Computed values

## Ru2NbTi [P4/mmm, tetragonal]
PET-OMat-S (machine-learned potential) results
shear modulus (Hill average): 80.81 GPa
Young's modulus (Hill average): 215.7 GPa
elastic constant C11: 341.2 GPa
elastic constant C12: 136.1 GPa
elastic constant C13: 174.0 GPa
elastic constant C33: 302.1 GPa

## β-Si3N4, -1.5% uniaxial deformation along [0001], cell otherwise fixed
PBE results
remark: doubtful
mean electron effective mass: 0.71 m_e
measured: Si3N4 (amorphous): electron mass 0.5 m_e (film, approximate value)

## CaC2-type SrC2, uniaxial [001] strain of +1%
PET-OMat-S (machine-learned potential) results
remark: without LO-TO splitting
highest zone-center phonon frequency: 1843 cm-1
measured: unstrained SrC2 (I4/mmm): highest zone-centre phonon 1847 cm⁻¹ (powder, Raman)

## Ti2CN [R-3m, rhombohedral], +3% (0001) biaxial strain
r2SCAN results
volume: 10.3 Å³/atom

## In3Ag [I4/mmm, tetragonal]
r2SCAN+rVV10 results
remark: doubtful: it includes the strain energy of another functional's geometry
formation energy: 0.05 eV/atom

## ordered GaSb0.25As0.75 [P-43m, cubic], lattice fixed to that of In4SbAs3
PBEsol results
bulk modulus: 22 GPa

## ordered Si1.5Ge0.5C [P3m1, trigonal]
rev-vdW-DF2 results
calculated band gap: 0.00 eV

## CuSe [P6_3/mmc, hexagonal]
r2SCAN results
remark: doubtful: it includes the strain energy of another functional's geometry
energy relative to the Cmcm structure: 92.09 meV/atom

## cubic ZrO2 [Fm-3m], at 1.5 GPa
PBE results
calculated band gap: 3.32 eV
measured: ZrO2 (cubic fluorite, Fm-3m) at ambient pressure: band gap 5.8 eV (indirect)

## GeSi3 [R3m], +1.2% uniaxial strain along [0001]
PBEsol results
mean transverse strain: -0.203 %

## NiSrBaAsO6 [F-43m, cubic], uniaxial [001] strain of +3%
PBEsol results
energy relative to the unstrained cell: 5.341 meV/atom
uniaxial stress, positive in tension: 4.579 GPa

## Fe5B2Si [I4/mcm, tetragonal], -0.8% (001) biaxial strain
LDA results
density of states within about 0.4 eV of the Fermi level: 0.921 states/eV per atom
spin polarisation near the Fermi level: -40.59 %
largest spin moment on one atom: 1.883 μB